Calculated properties

[DFT (r2SCAN)] Ta6Au3N2 [C2/m, no. 12]: density = 16.67 g/cm³, energy above competing phases = 70 meV/atom, cohesive energy = 6.69 eV/atom, states at Fermi level = 0.62 per eV per atom
[DFT (r2SCAN)] BaLa2Ni6B6C3 [I4/mmm]: formation energy = -0.34 eV per atom
[r2SCAN+rVV10] Cu2HgSnTe3S [Cm]: bulk modulus = 56 GPa
[hybrid DFT (HSE06)] Sr8Bi3SbTe2 [P1, no. 1]: calculated band gap = 1.61 eV
[hybrid DFT (HSE06)] Gd7HfV7SiO32 [I222] (remark: the magnetic order is undecided): largest atomic moment = 6.90 μB, magnetisation = 0.13 T, lead of parallel spins over the best other order = -1 meV per magnetic atom
[r2SCAN+rVV10] cubic CsHgCl3: shear modulus = 14 GPa, Young's modulus = 38 GPa
[DFT (r2SCAN)] MgAl6SiP8 [Pm, no. 6], (001) slab: surface energy = 0.85 J/m²
[r2SCAN+rVV10] RbPt2IrSe6 [C2/m, no. 12]: elongation of the equilibrium shape = 1.01, flatness of the equilibrium shape = 2.86, share of the equilibrium shape on its main form of face = 54 %, mean surface energy of the equilibrium shape = 0.46 J/m², formation energy of a 5 nm particle = -0.461 eV per atom, sphericity of the equilibrium shape = 0.76
[r2SCANh] AgBO2 [Cc, no. 9]: calculated band gap = 2.45 eV
[HSE06, as a correction to r2SCAN+rVV10] Sc2Cr3O12 [Fmm2, no. 42], (010) slab: ionisation energy by HSE06 = 9.76 eV, electron affinity by HSE06 at the most stable face = 6.87 eV
[DFT (r2SCAN)] Ti2WNi [Fm-3m, no. 225]: density = 9.68 g/cm³, energy above competing phases = 81 meV/atom, cohesive energy = 5.65 eV/atom, states at Fermi level = 0.44 per eV per atom
[DFT (r2SCAN)] Hf2Te [C2/m, no. 12]: mean surface energy of the equilibrium shape = 0.45 J/m², share of the equilibrium shape on its main form of face = 53 %, flatness of the equilibrium shape = 3.6, elongation of the equilibrium shape = 1.42, formation energy of a 5 nm particle = -0.406 eV per atom
[r2SCAN+rVV10] BeAu2O4 [P4/nmm, no. 129]: density = 9.18 g/cm³, energy above competing phases = -12 meV/atom, cohesive energy = 4.27 eV/atom
[r2SCAN, without spin-orbit coupling, averaged at 300 K, over all directions] Ba2SrAs2S6 [Cc, no. 9]: mean hole mass = 4.31 mₑ
[DFT (r2SCAN)] HfMo2O8 [P213]: formation energy = -2.55 eV per atom
[r2SCAN+rVV10] CaMg3ZnO5 [R3m]: bulk modulus = 160 GPa
[RPBE] SrTiN2 [P4/nmm, no. 129], (100) slab: adsorption energy of N by RPBE = 0.99 eV
[DFT (r2SCAN)] Pd5In2Al [Pbam, no. 55]: formation energy = -0.67 eV per atom
[DFT (r2SCAN)] CuMg14AlO16 [Pmmm, no. 47]: bulk modulus = 168 GPa
[DFT (r2SCAN)] BaTb2O4 [C2/m, no. 12]: volume = 15.9 Å³ per atom
[r2SCAN+rVV10] W2O4(P2O7) [Pnma]: volume = 13.9 Å³ per atom
[QSGW] Na3BiO4 [P2/c, no. 13]: least direct gap by QSGW = 4.83 eV [experimental value: band gap 2.61 eV (monoclinic, powder)]
[DD-r2SCANH with spin-orbit coupling] Li3BiMg2O6 [Fddd, no. 70]: excess of the least direct gap over the band gap by DD-r2SCANH = 0.00 eV
[DFT (r2SCAN)] CaIr2As2 [P3221, no. 154]: net magnetic moment = 0.00 μB per atom